Computed values

[DFT-PBEsol] Ga3SnCN3 (space group Pm): heat of formation = -0.16 eV atom⁻¹
[r²SCAN+SOC] Ga3AsSb2 (space group P3m1), pressure: 6 GPa: electronic DOS in a window of about ±0.2 eV centered on the Fermi energy = 0.012 states/eV per atom
[HISS] LaAlSeS (space group Pm) (remark: without LO-TO splitting): highest optical phonon frequency at Γ = 342 1/cm
[DFT (r2SCAN)] CdBeSSe (space group Pmn2_1), +2.4% (001) biaxial strain: εs = 9.3
[B1WC] lead(II) oxide (space group Imm2), +1.6% (001) biaxial strain: computed energy band gap = 2.05 eV; vs expt.: PbO (P4/nmm): band gap = 1.94 eV (an indirect gap, at 300 K, by optical absorption, on a single crystal)
[DFT (r2SCAN)] PbSn5Se6 (space group C2/m), shear strain of +3.6% between the [001] and [010] directions (remark: doubtful: differences from other cells or methods may come from unequal k-meshes, smearings or other settings; without LO-TO splitting): highest optical phonon frequency at Γ = 146 1/cm
[PET-OMat-S (machine-learned potential)] PbO2 (space group C2/m), +2% uniaxial strain along [010]: lowest zone-center optical phonon frequency (negative if imaginary) = 71.71 1/cm
[r²SCANh] AgHg2InS4 (space group I-42m), +1% uniaxial strain along [001]: computed Eg^dir = 0.854 eV, energy relative to the unstrained structure = 0.191 meV per atom, uniaxial normal stress (compression negative) = 0.246 GPa